Within MS-PBEl, Hf5Mo4Fe in P4/mmm is found to have a mean density of states in a window of roughly ±0.2 eV centred on EF of 1.299 states/eV per atom.

C₆H₂B₂Cl₂Se₄ in P-1, triclinic was studied in HSE06+D3(BJ), where its calculated minimum direct band gap equals 3.945 eV.

TiTa5Ge3 in R3 (+0.8% biaxial strain in the (0001) plane) was studied in PBEsol, where its V/N equals 17.6 Å3/atom.

RbMgCrF₆ in P312, trigonal was studied in PET-OMat-S (machine-learned potential), where its VRH shear modulus G equals 16.00 GPa, its VRH Young's modulus equals 41.65 GPa, its elastic constant C11 equals 75.13 GPa, its elastic constant C12 equals 34.09 GPa, its elastic constant C13 equals 19.05 GPa and its elastic constant C33 equals 40.95 GPa.

Experiment gives TaSe2 (P63mc) a volume of 21.75 Å³/atom (diffraction). 4Hc-TaSe₂ in P6₃mc, hexagonal was studied in vdW-DF2, where its V/N equals 25.1 Å3/atom.

Within AM05, Sn₃SeTe₂ in P-3m1, trigonal (under uniaxial strain of +0.5% in the [0001] direction) (remark: without LO-TO splitting) is found to have a highest phonon wavenumber at q = 0 (without LO–TO splitting) of 145 cm^-1.

Cu₄Hg₂SnGeO₈ in Amm2, orthorhombic was studied in MACE-MPA-0 (machine-learned potential) (remark: without LO-TO splitting), where its highest phonon wavenumber at q = 0 (without LO–TO splitting) equals 651 cm^-1.

Within MS0, In₅GaAlN₇ in R3m, rhombohedral (under uniaxial strain of -1.5% in the [0001] direction) (remark: doubtful) is found to have a directionally averaged hole effective mass (harmonic mean) of 0.648 mₑ.

Within PBEsol, Ti₄MnCu₃ in P4/mmm, tetragonal is found to have a net magnetic moment μ of 0.15 μB per atom.

Within HSEsol, Ir6Al5Si in Cmmm is found to have a V/N of 13.1 Å3/atom.

Within AM05, ordered Ta₀.₅Nb₀.₅Se₄ in P422, tetragonal is found to have a mean density of states in a window of roughly ±0.2 eV centred on EF of 0.254 states/eV per atom.

Within r²SCAN+SOC, ThPb in Pm-3m is found to have a mean density of states in a window of roughly ±0.2 eV centred on EF of 1.207 states/eV per atom and an energy relative to the P4/mmm phase of 80.38 meV atom⁻¹.

Al2Si2O7 in Fd-3m (on the lattice of Sc2Si2O7) was studied in r²SCAN (remark: without LO-TO splitting), where its highest phonon wavenumber at q = 0 (without LO–TO splitting) equals 875 cm^-1.

Within MS-B86bl, Zr₂Al₃ in Fdd2, orthorhombic is found to have a V/N of 18.8 Å3/atom.

Within PBEsol, BeZrIrAl in P-43m, cubic is found to have a mean density of states in a window of roughly ±0.4 eV centred on EF of 0.537 states/eV per atom and an energy difference ΔE with respect to the F-43m ordered configuration of 134.8 meV atom⁻¹.

CoPtPdCu in F-43m, cubic was studied in PBEsol, where its mean density of states in a window of roughly ±0.2 eV centred on EF equals 1.494 states/eV per atom, its Fermi-surface average of vF equals 1.749 10⁵ m/s, its DOS spin polarization near EF equals -86.16 % and its largest local magnetic moment (spin contribution) equals 2.050 μB.

Within BEEF-vdW, Sr₄Hf₃RuO₁₂ in P4/mmm, tetragonal is found to have a mean density of states in a window of roughly ±0.4 eV centred on EF of 0.231 states/eV per atom and a largest local magnetic moment (spin contribution) of 0.002 μB.

Within HSE06, MgHg₆Te₇ in R3m, rhombohedral is found to have a calculated energy band gap of 0.17 eV.

Experimentally, SrPtSn (Pnma) has a volume of 23.97 Å³/atom (diffraction). SrPtSn in P2₁3, cubic was studied in MACE-MPA-0 (machine-learned potential), where its V/N equals 28.8 Å3/atom.

KNaZn3O4 in Cm (+0.75% biaxial strain in the (001) plane) was studied in r²SCAN, where its lattice constant a equals 11.91 angstrom, its unit-cell edge length b equals 3.396 angstrom, its unit-cell edge length c equals 8.349 angstrom, its density ρ equals 4.410 g/cc, its average nearest-neighbor distance equals 2.054 angstrom and its shortest center-to-vertex distance in the Zn coordination polyhedron equals 1.899 angstrom.

LaTlSeTe in P-6m2, hexagonal was studied in r²SCAN, where its elastic constant C13 equals 24.42 GPa, its elastic constant C33 equals 53.52 GPa, its elastic constant C44 equals 16.07 GPa, its isotropic Poisson ratio (VRH) equals 0.303, its polycrystalline longitudinal sound velocity equals 2.982 km/s and its shear sound speed (polycrystalline) equals 1.586 km/s.

Within r²SCAN, CsNaCd₂Sb₂ in P-3m1, trigonal (under uniaxial strain of -1.5% in the [1-100] direction) is found to have a ΔE vs. the undeformed cell of 1.194 meV atom⁻¹ and a stress along the uniaxial loading direction (positive for tension) of -0.787 GPa.

Within LDA, PdRu₅Ge₃ in Amm2, orthorhombic is found to have an enthalpy of formation of -0.01 eV per atom.

Within r²SCAN+D4, C₂₂H₁₂S₂ in P2₁, monoclinic (at 6 GPa) is found to have a directionally averaged hole effective mass (harmonic mean) of 1.660 mₑ.

Within HISS, VMnCo₆ in P-6m2, hexagonal is found to have a calculated energy band gap of 0.00 eV.

Within GW (G₀W₀@r²SCAN), MgB2GeO6 in R-3 (+1.5% shear strain between [1-100] and [0001]) is found to have a calculated minimum direct band gap of 7.861 eV.

HfTa₃ in Fm-3m, cubic was studied in sX-LDA, where its calculated energy band gap equals 0.00 eV.

Within r²SCAN, CuAs3O8 in C2/m is found to have a lattice constant a of 8.058 angstrom, a unit-cell edge length b of 5.282 angstrom, a unit-cell edge length c of 7.385 angstrom, a density ρ of 4.441 g/cc, an average nearest-neighbor distance of 1.721 angstrom and a lattice angle β of the conventional cell of 97.83 °.

YMn3Zn9 in C2/m was studied in SevenNet-0 (machine-learned potential) (remark: not the ground state), where its lowest zone-centre optic mode frequency (negative when imaginary) equals 51.60 cm^-1.

BaZnMnO4 in Fmm2 was studied in r²SCAN, where its net magnetic moment μ equals 0.00 μB per atom.

CaTiPb₂O₆ in F-43m, cubic was studied in LDA, where its calculated minimum direct band gap equals 2.062 eV.

Within PBEsol+DMFT, CoPt in P-3m1, trigonal ((0001) in-plane biaxial strain of +1%, no out-of-plane cell relaxation) is found to have a largest long-lived d-shell local moment in the paramagnetic state of 1.286 μB, a largest instantaneous d-shell moment m_inst of 1.795 μB and a quasiparticle mass enhancement 1/Z of 2.780.